Simulation summary

PET-OMat-S (machine-learned potential) run on VCo3 [I4/mmm, No. 139] finished: energy of formation = -0.1 eV per atom
DFT-PBE run on SnSi7Ge8 [P1], B substituting for Si (site 2 of 7), 1 in 14 finished: lattice constant a = 3.943 Å, lattice constant b = 6.904 Å, lattice constant c = 13.80 Å, mean distance from the doped site to its 4 nearest neighbours = 2.150 Å, change in volume per atom = -2.742 %
AM05 run on AlInB2O6 [R-3, No. 148] finished: hole mass (harmonic mean over directions) = 2.622 m_e, highest zone-centre vibration of the computed cell = 1241 cm⁻¹
PET-OMat-S (machine-learned potential) run on Si4SnGe3 [P-43m] finished: energy of formation = 0.1 eV per atom
r²SCAN+rVV10 run on A15 Nb3Pt finished: bulk modulus = 222 GPa
DFT-r2SCAN run on stannum indium sulfide [R3m, No. 160], P incorporated on the S sublattice (P_S) (next to 2 In and 1 Sn), 1/16 substitution finished: calculated gap between filled and empty levels = 0.000 eV
DFT-PBE run on ilmenite-type zinc tin trioxide(10-11) slab [R-3, No. 148], 8.8 Å thin film finished: calculated band gap = 1.2 eV [observed: bulk ZnSnO3 (R-3): optical gap 3.7 eV (at an unstated temperature, by optical absorption)]
PBE0@PBE run on Ga3TeSe2 [Cm, No. 8], ultrathin sheet, number of layers: 2 finished: ionization potential = 5.9 eV